hybrid DFT (HSE06) predicts that LiSrLa3ZnSb2O12 in P1 has a calculated minimum direct band gap of 5.19 eV and a calculated band gap with SOC of 5.14 eV.

DFT (r2SCAN) gives KSrHfTaN4 in P2/m a heat of formation of -1.30 eV/atom.

r2SCAN+rVV10 gives Sr9B8O2N12S5 in C2 an average volume per atom of 16.8 Å^3/atom.

r2SCAN+rVV10 gives ZrTiO4 in P2/c a calculated Eg of 3.24 eV. As measured, ZrTiO4 (alloy, Pbcn) has a band gap of 3.65 eV (diffuse reflectance at room temperature).

DFT (r2SCAN) predicts that the (001) ScTaGe surface in Pnma has a vacuum work function of 3.65 eV.

DFT (r2SCAN) predicts that Sc4P3 in R-3m has a heat of formation of -1.43 eV/atom.

DFT (r2SCAN) gives Ca3MoO6 in R-3 a calculated Eg of 2.99 eV.

DFT (r2SCAN) predicts that LaPdGeO in P4/nmm has a crystal density of 7.32 g/cm^3, an E_compound − E_competing phases of -12 meV per atom, a cohesive energy of 5.67 eV/atom and a DOS at the Fermi level of 0.28 per eV per atom.

DFT (r2SCAN) predicts that neutral V_Mg in Mg2Si2AsP3 in C2 (Mg-rich limit) has a defect formation energy of 4.13 eV.

DFT (r2SCAN) gives the (112) LaMn2AsN surface in Cmcm (remark: on (112), with the saddle 0.08 eV below the gas) a r²SCAN barrier height Eb for dissociative chemisorption of gaseous NH3 of 0.00 eV.

DFT (r2SCAN) gives La3YTi2O10 in Pm a magnetic moment of 0.00 μB per atom.

DFT (r2SCAN) gives HfZrC2 in P4/mmm an elongation of the crystal's equilibrium form of 1.01, an ECS flatness of 1, a surface energy weighted by Wulff facet area fractions of 1.79 J/m^2, a ΔEf (5 nm particle) of -0.832 eV/atom and a sphericity Ψ of the equilibrium particle shape of 0.81.

hybrid DFT (HSE06) gives ZrCl2 in P6_3/mmc a calculated minimum direct band gap of 2.06 eV.

the study of a defect (r2SCAN, along one configuration coordinate) predicts that Mn on Fe's site in FeGeSi30 in P1 has a Huang–Rhys parameter S of the defect center of 2.5 and a room-temperature spectral width of the acceptor emission of 0.17 eV.

DFT (r2SCAN) gives the (01-12) W6TeI10 surface in R32 a r²SCAN adsorption energy E_ads of molecularly adsorbed H2 of -0.42 eV.

DFT (r2SCAN) gives Cs2Cu2SnS4 in Fddd an average volume per atom of 29.9 Å^3/atom.

DFT (r2SCAN) gives the (100) Pt2Ge5 surface in C2/c a vacuum work function of 4.65 eV.

r2SCAN+rVV10 predicts that the (101) surface of Ga2SnBi2 in I4/mmm (remark: perhaps lowered by a distortion) has a surface energy σ of 0.48 J/m^2.

DFT (r2SCAN) gives Y3SiN4H in I4/mcm an average volume per atom of 11.9 Å^3/atom.

DFT (r2SCAN) predicts that the (0001) surface of K3Pd8Hg in R3m has a surface energy σ of 0.71 J/m^2.

DFT (r2SCAN) gives Co3Ge2Sb in P6/mmm an average volume per atom of 14.2 Å^3/atom.

DFT (r2SCAN) gives InGaO3 in R3m a magnetic moment of 0.00 μB per atom.

RPBE gives the (100) surface of A15 Mo3Ge in Pm-3n a ΔE_O (RPBE) of -1.26 eV, a ΔE_N (RPBE) of -1.10 eV and a RPBE adsorption energy difference E_ads(N) − E_ads(O) of 0.16 eV.

DFT (r2SCAN) predicts that Mo2CoAs3 in P21/m has an incompressibility of 140 GPa.